Simulation summary

formula; space group; case; functional; remark; result; experimental value
Ti3Ag; Pm-3n, #223; -2% biaxial strain in the (001) plane; HSE06 hybrid DFT; -; average volume per atom 16 Å³ per atom; unstrained Ti3Ag (P4/mmm): volume = 17.31 Å³/atom (diffraction)
Sc2NiAl8; P4/mmm; -; MACE-MPA-0 (machine-learned potential); -; average volume per atom 17 Å³ per atom; -
Ba3Sr3As2PBr3; Cm, #8; +3.6% biaxial strain in the (010) plane; N12-SX; -; calculated VBM–CBM gap 2.0 eV; -
Cs2MoOBr5; I4mm, #107; -; PBEsol+U; doubtful; hole conductivity effective mass (directional harmonic mean) 1.302 m_e; -
CsRb3TeHI; Imm2; -; r2SCAN meta-GGA; -; maximum distance from Te to its first-shell neighbors 3.988 Å; -
TaIrAuNi; I-4m2, #119; -; PBEsol+SOC; -; near-Fermi-level density of states (DOS, window half-width ≈ 0.2 eV) 0.460 states/eV per atom; -
Li2Mg2SbBi; P4mm, #99; -; DFT (PBEsol); -; lowest q = 0 optical phonon frequency ν_opt (minus sign if imaginary) 58.48 cm^-1; -
MgRuIrAl; F-43m, #216; -; DFT-LDA; -; average volume per atom 14 Å³ per atom; -
BaSrNi2Ru2Ge4; C222, #21; on the lattice of BaCaNi2Ru2Ge4; r2SCAN meta-GGA; without LO-TO splitting; highest Γ-point phonon frequency 291 cm^-1; -
BAl3P3Sb; P3m1, #156; -; TASK; -; calculated VBM–CBM gap 0.0 eV; -
BaSrAlTaO6; F-43m; -; DFT (PBEsol); -; "maximum zone-centre phonon frequency ω_max of the modelled cell 816.4 cm^-1; hole conductivity effective mass (directional harmonic mean) 1.136 m_e; Voigt–Reuss–Hill shear modulus 110.5 GPa; Young's modulus E in the Hill approximation 275.2 GPa; ν (Hill average) 0.245; polycrystalline longitudinal sound velocity 6.729 km/s"; -
TiIrRhGa; F-43m; -; WC; -; E_form -0.8 eV per atom; -
MgAuP; P4/nmm, #129; -; r2SCAN meta-GGA; -; near-Fermi-level density of states (DOS, window half-width ≈ 0.2 eV) 0.071 states/eV per atom; -
Sc2MoAl2Ga; C2/m, #12; +3.6% shear strain between [010] and [100]; AM05; -; calculated VBM–CBM gap 0.0 eV; -
WRuAg2; Cmcm, #63; -; HSE06 hybrid DFT; -; average volume per atom 16 Å³ per atom; -
BaPb3O4; I4mm; -; MN15; -; calculated VBM–CBM gap 4.2 eV; -